compound, space group, system, theory, remark, result, expt.
hexagonal Br1 P1 V1, "P6₃mc, hexagonal", "freestanding sheet, 2L", DFT-LDA, -, density of states within about 0.2 eV of the Fermi level 0.994 states/eV per atom; spin polarisation near the Fermi level -6.88 %; largest spin moment on one atom 0.206 μB, -
rhombohedral Ga1 O3 Y1, "R-3c, rhombohedral", -, GGA-PBE, -, electron effective mass 0.49 electron masses, -
monoclinic Bi4 Sb2 Te9, "C2/m, monoclinic", "freestanding sheet, 1 monolayer", PBE+D3, -, calculated band gap 0.9 eV, -
rhombohedral perovskite cesium germanium iodide, -, -, HSEsol, -, calculated band gap 1.4 eV, band gap = 1.6 eV
Ca4BiSbO, Cmcm, -, rSCAN, doubtful: it includes the strain energy of another functional's geometry, energy of mixing from Ca4Sb2O and Ca4Bi2O in the I4/mmm structure 1.195 meV/atom, -
triclinic B1 La1 N2, "P-1, triclinic", "S-for-N substitution (site 5 of 6), 1 out of 12", GGA-PBEsol, -, lattice constant a 6.455 Å; lattice constant b 6.957 Å; lattice constant c 7.981 Å; mean distance from the doped site to its nearest neighbour 1.823 Å; change in volume per atom 3.691 %, -
monoclinic Al3 Ni1 Pt1 Ru1, "C2/m, monoclinic", -, WC, -, density of states within about 0.4 eV of the Fermi level 0.385 states/eV per atom, -
NiAg3In8, P422, -, SevenNet-0 (machine-learned potential), -, formation energy -0.1 eV per atom, -
orthorhombic ThSb₂ (thorium diantimonide), "Cmme, orthorhombic", "neutral B interstitial, 24-atom simulation cell, +1.5% equibiaxial strain parallel to (110)", GGA-PBEsol, -, largest shift of a host atom 0.081 Å, -
HfOS, P213, -, PBE0@PBE, -, calculated smallest direct gap 5.572 eV, -
Li, -, "(11-20) film, about 8 Å thick, with Sc for the outermost Li", GGA-PBE, -, work function 3.1 eV, -
tetragonal Fe2 Si2 Y1, "I4/mmm, tetragonal", "(100) surface plane, 7.8 Å thick", GGA-PBEsol, doubtful, surface energy 2.6 J/m², -